## BiTaO4 (Cmmm, #65)
PBE+rVV10L results
remark: doubtful: it includes the strain energy of another functional's geometry
heat of formation: -2.16 eV/atom

## ordered Sb2Se0.5Te2.5 (Cm, #8)
DFT-r2SCAN results
remark: doubtful: it includes the strain energy of another functional's geometry
heat of formation: -0.09 eV/atom

## zincblende Si0.5Ge0.5
SevenNet-l3i5 (machine-learned potential) results
heat of formation: 0.02 eV/atom

## GeTe (F-43m, #216)
DFT-r2SCAN results
heat of formation: 0.28 eV/atom
measured: GeTe (R3m): formation enthalpy -32.64 kJ/mol (298 K)

## Na2TeO (P31m, #157)
rSCAN results
remark: doubtful: it includes the strain energy of another functional's geometry
heat of formation: -1.03 eV/atom

## Ge6C5 (C2/m, #12)
DFT-PBEsol results
heat of formation: 1.07 eV/atom

## AuSbSe2 (P3m1, #156)
DFT-PBEsol results
heat of formation: 0.07 eV/atom

## Ti3GaN4 (Pm-3m, #221)
DFT-PBEsol results
remark: doubtful: it includes the strain energy of another functional's geometry
heat of formation: -1.60 eV/atom

## Zr2NSe (R-3m, #166)
DFT-r2SCAN results
remark: doubtful: it includes the strain energy of another functional's geometry
heat of formation: -1.62 eV/atom

## Hf3Co2Si3 (Cmcm, #63)
SevenNet-0 (machine-learned potential) results
heat of formation: -0.87 eV/atom

## Co4NiAl5 (P4/m)
DFT-PBE results
heat of formation: -0.59 eV/atom

## willemite-II Si3N4
SevenNet-0+D3(BJ) (machine-learned potential) results
heat of formation: -1.20 eV/atom
measured: Si3N4 (β, P63): formation enthalpy -827.8 kJ/mol

## Na4Zn2CS2 (P4/mmm, #123)
DFT-PBEsol results
remark: doubtful: it includes the strain energy of another functional's geometry
heat of formation: 0.01 eV/atom

## AgCu4CoSn2 (R3m, #160)
DFT-PBE results
remark: doubtful: it includes the strain energy of another functional's geometry
heat of formation: 0.13 eV/atom

## ZrWSe4 (P2/m, #10)
PBE+D3(BJ) results
heat of formation: -0.77 eV/atom

## La2TiInO6 (P4/mmm, #123)
DFT-PBEsol results
heat of formation: -2.78 eV/atom

## WS3 (P4/ncc, #130)
DFT-r2SCAN results
remark: doubtful: it includes the strain energy of another functional's geometry
heat of formation: -0.40 eV/atom

## GeGa2Te4 (R-3m, #166)
DFT (LDA) results
heat of formation: -0.06 eV/atom

## In5B2Sb7 (R3m)
MACE-MPA-0 (machine-learned potential) results
heat of formation: 0.22 eV/atom

## Co4HfZrSi4 (Cmmm)
SevenNet-0 (machine-learned potential) results
heat of formation: -0.81 eV/atom

## NaLaSn2O6 (Fm-3m, #225)
DFT (LDA) results
heat of formation: -2.35 eV/atom

## C15 ZrMn2 (Fd-3m)
DFT-PBEsol results
remark: doubtful: it includes the strain energy of another functional's geometry
heat of formation: -0.23 eV/atom
measured: ZrMn2 (P63/mmc): formation enthalpy -66.6 kJ/mol (high-temperature drop calorimetry)

## AlPS4 (I-4, #82)
TPSS results
heat of formation: -0.58 eV/atom

## EuNi5As3 (Cmcm, #63)
PBE+U results
heat of formation: -0.53 eV/atom

## ordered PbS0.5Se0.5 (Amm2, #38)
revTPSS results
remark: doubtful: it includes the strain energy of another functional's geometry
heat of formation: -0.52 eV/atom

## MnCoNi2 (F-43m, #216)
DFT (LDA) results
remark: doubtful: it includes the strain energy of another functional's geometry
heat of formation: 0.23 eV/atom

## RuCu2Co2 (I4/mmm, #139)
r2SCAN+rVV10 results
remark: doubtful: it includes the strain energy of another functional's geometry
heat of formation: 0.22 eV/atom

## Ru3Co (Pmm2, #25)
PET-OMat-S (machine-learned potential) results
heat of formation: 0.09 eV/atom

## ordered Hf0.75Zr0.25O2 (Pmm2, #25)
DFT-r2SCAN results
remark: doubtful: it includes the strain energy of another functional's geometry
heat of formation: -3.85 eV/atom

## Mn2CrO4 (C2/c, #15)
DFT-r2SCAN results
heat of formation: -2.23 eV/atom

## Ba2PSbO6 (Fm-3m)
DFT-r2SCAN results
heat of formation: -2.26 eV/atom

## MnP2FeO6 (R3)
DFT-PBE results
heat of formation: -1.56 eV/atom